{"formula": "Tl4SnI6", "sg": "Pbam, orthorhombic", "xc": "r2SCAN+rVV10", "volume [Å³/atom]": 38.7}
{"formula": "BiF3", "sg": "P321", "case": "no spin", "xc": "r2SCAN0", "volume [Å³/atom]": 12.7, "expt.": "BiF3 (Fm-3m): volume 12.10 Å³/atom (295 K, diffraction)"}
{"formula": "CSe15O32", "sg": "Cm", "xc": "HSE06+D3", "volume [Å³/atom]": 14.2}
{"formula": "Sc5As3", "sg": "Pnma, orthorhombic", "xc": "DFT-r2SCAN", "volume [Å³/atom]": 19.8}
{"formula": "Gd3Sb5O12", "sg": "I-43m, cubic", "xc": "DFT-r2SCAN", "volume [Å³/atom]": 16.1, "expt.": "volume 16.80 Å³/atom (diffraction)"}
{"formula": "CsTbMgTe3", "sg": "Cmcm, orthorhombic", "xc": "r2SCAN+rVV10", "volume [Å³/atom]": 37.2}
{"formula": "CaW3O9", "sg": "P2_1/m, monoclinic", "xc": "r2SCAN+U", "volume [Å³/atom]": 12.5}
{"formula": "YNi5", "sg": "P6/mmm, hexagonal", "xc": "DFT-r2SCAN", "volume [Å³/atom]": 13.2, "expt.": "volume 13.65 Å³/atom (diffraction)"}
{"formula": "CdZn4S5", "sg": "P3m1, trigonal", "xc": "HSE06+D3", "volume [Å³/atom]": 20.2}
{"formula": "Ba2La4CuPtO10", "sg": "Cmmm, orthorhombic", "xc": "r2SCAN+U", "volume [Å³/atom]": 15.5}
{"formula": "MgCoNi", "sg": "Imma, orthorhombic", "xc": "DFT-r2SCAN", "volume [Å³/atom]": 13.2}
{"formula": "BaY2O4", "sg": "Pnma, orthorhombic", "xc": "r2SCAN+rVV10", "volume [Å³/atom]": 15.4}
{"formula": "Ti3Ta2C4", "sg": "C2/m", "xc": "DFT-r2SCAN", "volume [Å³/atom]": 11.6}
{"formula": "LiPtGa", "sg": "P63/mmc", "xc": "DFT-r2SCAN", "volume [Å³/atom]": 13.4}
{"formula": "LaNiIr", "sg": "Imma, orthorhombic", "xc": "DFT-r2SCAN", "volume [Å³/atom]": 17.6}
{"formula": "Ba2CuZn", "sg": "P6_3/mmc, hexagonal", "xc": "vdW-DF-cx", "volume [Å³/atom]": 35.1}
{"formula": "CoNi3Ge4", "sg": "P21/m", "xc": "DFT-r2SCAN", "volume [Å³/atom]": 13.2}
{"formula": "RbYMnTe3", "sg": "Cmcm, orthorhombic", "xc": "r2SCAN+rVV10", "volume [Å³/atom]": 34.3}
{"formula": "Zr2RuGa3", "sg": "P63/mmc", "xc": "DFT-r2SCAN", "volume [Å³/atom]": 16.7}
{"formula": "Heusler Pd2ZrIn", "xc": "DFT-r2SCAN", "volume [Å³/atom]": 17.8}
{"formula": "Ra5Rh14B10", "sg": "Fmmm, orthorhombic", "xc": "DFT-r2SCAN", "volume [Å³/atom]": 14.9}
{"formula": "U5O4S5", "sg": "I4/mmm, tetragonal", "xc": "DFT-r2SCAN", "volume [Å³/atom]": 18.6}
{"formula": "SrCeN2", "sg": "R-3m, rhombohedral", "xc": "DFT-r2SCAN", "volume [Å³/atom]": 17.1, "expt.": "volume 17.00 Å³/atom (diffraction)"}
{"formula": "Fe2Al3Si", "sg": "P4mm, tetragonal", "xc": "DFT-r2SCAN", "volume [Å³/atom]": 12.2}